Task: estimate the revPBE result for α-titanium monoxide (C2/m).
Answer: calculated electronic band gap 0.0 eV

Task: estimate the HSE06@PBE result for AsGe2SbTe5 (P3m1) (remark: doubtful: the step to a band edge, which was taken from another method's bands, may not hold here).
Answer: calculated electronic band gap 0.3 eV

Experimentally, Tl3AsSe3 (R3m) has a band gap of 1.3 eV.
Task: estimate the revPBE result for thallium arsenic selenide (R3m).
Answer: calculated electronic band gap 0.8 eV

Q: What does PBE+U give for AlCu2InO4 (C2/m)?
A: The calculated electronic band gap is 1.2 eV.

Task: estimate the hybrid DFT (HSE06) result for Mo2STe3 (Imm2) (+1% isotropic strain within the (010) plane).
Answer: calculated electronic band gap 0.8 eV

Q: What does revPBE+D3(BJ) give for Mg7O8Zn (P2/m) (+3% isotropic strain within the (010) plane)?
A: The calculated electronic band gap is 3.2 eV.

Q: What does DFT (r2SCAN) give for MgO3Pb (R-3) (pressure: 5 GPa)?
A: The calculated electronic band gap is 1.7 eV.

As measured, CuS3Ta (Pnma) has an optical gap of 1.0 eV (roughly, at an unstated temperature, by diffuse reflectance, on a powder).
Q: What does GLLB-SC give for CuS3Ta (Pnma)?
A: The calculated electronic band gap is 0.9 eV.